First-principles data

antifluorite diberyllium boride(111) in Fm-3m, film 7.9 angstroms in thickness
functional: r²SCAN+D3(BJ)
workfunction: 4.14 eV

Al4Cu, (001) thin film, film thickness ~12 Å, {311}-oriented with respect to the parent cubic axes, Sn in place of the outermost Al
functional: r²SCAN+D3(BJ)
workfunction: 4.15 eV

TiZrSi2(100) in Pmn21, film 5.6 angstroms in thickness
functional: GGA-PBE
workfunction: 3.87 eV

RuMo(11-20) in P-6m2, film 6.8 angstroms in thickness
functional: revPBE
workfunction: 4.08 eV

L10 CoPt in P4/mmm, (110) surface, 7.5 Å film
functional: GGA-PBEsol
workfunction: 5.22 eV

fcc copper(110), film 3.8 angstroms in thickness
functional: r2SCAN meta-GGA
workfunction: 4.44 eV
experiment: work function 4.48 eV (single crystal, (110) face, photoelectric yield)

Ga2TeSe(11-20) in R-3m, film 5.9 angstroms in thickness
functional: GGA-PBEsol
workfunction: 4.65 eV

AuPd, (11-20) thin film, approximately 8 Å thick, {110} in cubic notation
functional: DFT-LDA
workfunction: 5.53 eV

ScNbSe6, sheet
functional: GGA-PBEsol
remark: doubtful
workfunction: 5.39 eV

W3NbS4Se4 in R3m, free-standing 2D crystal, layer number N = 1
functional: DFT-LDA
remark: doubtful
workfunction: 5.47 eV

CuAgTi4(110) in P4/mmm, film 4.1 angstroms in thickness
functional: optB88-vdW
workfunction: 4.05 eV

NbTaC2(110) in P4/mmm, film 8.9 angstroms in thickness
functional: r2SCAN meta-GGA
workfunction: 3.41 eV

Al2NiCo, (110) thin film, approximately 10 Å thick, with In on the outermost Al sites
functional: r2SCAN meta-GGA
workfunction: 4.16 eV

Fe2O3 (ferric oxide) in R-3c, (0001) surface plane, film 6.6 angstroms in thickness
functional: GGA-PBE
workfunction: 4.20 eV
experiment: work function 5.4 eV (α, single crystal, (0001) face, polished and annealed)

WMo3Te8, free-standing 2D crystal
functional: revPBE
workfunction: 4.34 eV

C11b molybdenum disilicide(001), film 7.8 angstroms in thickness
functional: vdW-DF-cx
workfunction: 4.57 eV
experiment: MoSi2 (I4/mmm): work function 4.73 eV